DFT results

## Hf2SnGeO8 in C222
r2SCAN meta-GGA results
volume: 13 A^3/atom

## Ge2N2O in Cmc2_1, no. 36, biaxially strained by -0.8% in the (001) plane
GGA-PBEsol results
volume: 14 A^3/atom
measured: unstrained Ge2N2O (Cmc21): volume 13.68 Å³/atom (diffraction)

## Sc2InAlN4 in P4mm, +1.5% biaxial strain in the (001) plane
HSE06 hybrid DFT results
volume: 11 A^3/atom

## Ag5SnSb in P4/mmm, no. 123
r2SCAN+SOC results
volume: 21 A^3/atom

## Ba2AgSbO6 in I4/m, no. 87
HISS results
volume: 14 A^3/atom

## Ga3Al2AsSb4 in Imm2, no. 44, +1.5% axial strain in the [010] direction
PET-OMat-S (machine-learned potential) results
volume: 29 A^3/atom

## KTl2TaO4 in Cm, no. 8
r2SCAN meta-GGA results
volume: 21 A^3/atom

## Rh4Ni in I4/m, no. 87, at a pressure of 5 GPa
HSE03 results
volume: 13 A^3/atom